Q: What does PBE0@PBE give for ordered Ga0.5In0.5N (#156)?
A: The calculated largest spacing between adjacent energy levels near the Fermi level is 1.965 eV and the calculated occupied-unoccupied gap is 1.965 eV.
In the lab, Ga0.5In0.5N (alloy, wurtzite, P63mc) shows a band gap of 1.75 eV (film, 295 K, optical absorption).